Calculated properties

Q: What does PBEsol give for Cr$_{Al}$ in silver aluminum telluride [I-42d, No. 122] (1 of 10 replaced)?
A: The theoretical maximum gap around the Fermi energy is 0.638 eV and the theoretical energy gap between occupied and unoccupied states is 0.000 eV.
When undoped AgAlTe2 (I-42d) is measured, the band gap is 2.3 eV.